DFT results

SnGeSi₁₀ (No. 8)
functional: GFN1-xTB (tight binding)
volume per atom: 22.8 Å3/atom

Ta₂WC₃ (No. 139)
functional: MACE-MPA-0 (machine-learned potential)
volume per atom: 10.9 Å3/atom

ordered Cu₃Al₀.₅Ga₀.₅ (No. 25)
functional: PBEsol
volume per atom: 12.0 Å3/atom

TiO2 (I4/m)
functional: PBEsol
volume per atom: 11.8 Å3/atom
lab value: TiO2 (P42/mnm): volume = 10.40 Å³/atom (diffraction)

beta-titanium
functional: optB88-vdW
volume per atom: 16.9 Å3/atom
lab value: volume = 17.68 Å³/atom (298 K, diffraction)

Th₅Bi₃ (No. 193)
functional: PBEsol
volume per atom: 30.8 Å3/atom

Rb2WCl6 (Fm-3m)
functional: PET-OMAD-S (machine-learned potential)
volume per atom: 26.5 Å3/atom
lab value: volume = 27.42 Å³/atom (293 K, diffraction)

TiWO₅ (No. 31)
functional: MACE-MPA-0 (machine-learned potential)
volume per atom: 13.7 Å3/atom

MgTa2O6 (P42/mnm)
functional: PBE
volume per atom: 11.7 Å3/atom
lab value: volume = 11.38 Å³/atom (diffraction)

TaVNbCN₂ (No. 38)
functional: r2SCAN
volume per atom: 10.9 Å3/atom

Cs₂TlGaBr₃F₃ (No. 160)
functional: PET-MAD-S 1.6 (machine-learned potential)
volume per atom: 28.1 Å3/atom

TiSi2O6 (C2), at 2.5 GPa
functional: PBE
volume per atom: 13.9 Å3/atom